Formula  Symmetry  System  Theory  Remark  Result  experiment
HfTiO4 (hafnium titanate)  Pc  (010) slab, t_film = 4.7 Å  vdW-DF-cx  -  calculated electronic band gap 3.88 eV  HfTiO4 (orthorhombic, Pbcn): optical gap = 3.42 eV (nanostructure, nanocrystalline sputtered film, allowed indirect transition, optical transmission)
Hf2Sn2Se3S5  Cm  -  GGA-PBE  doubtful: it includes the strain energy of another functional's geometry  enthalpy of formation -0.88 eV/atom  -
SnBiSbTe4  R3m  two-dimensional structure, 2 layers thick  WC  -  calculated electronic band gap 0.41 eV  -
Zr2NiP  P2_1/m  (010) slab, t_film = 5.5 Å  LDA  doubtful: it includes the strain energy of another functional's geometry  surface energy σ 2.37 J m-2  -
PtNiAl3  -  (11-20)-oriented film, about 8 Å thick, with germanium in place of the outermost aluminum  r²SCAN  -  density of states within about 0.2 eV of the Fermi energy 0.363 states/eV per atom  -
ZrSiS  P4/nmm  Ti substituting for Zr, under -2.4% of biaxial strain in the (001) plane, 1 in 8  GGA-PBEsol  -  substitution energy E_sub 0.74 eV  -
MoB (molybdenum monoboride)  I4_1/amd  -  PET-MAD-S 1.6 (machine-learned potential)  -  enthalpy of formation -0.53 eV/atom  formation enthalpy = -0.538 eV per atom (at 298 K)
CsI  -  (110) film, about 11 Å thick, with K for the outermost Cs  LDA  -  ionization energy 5.61 eV  -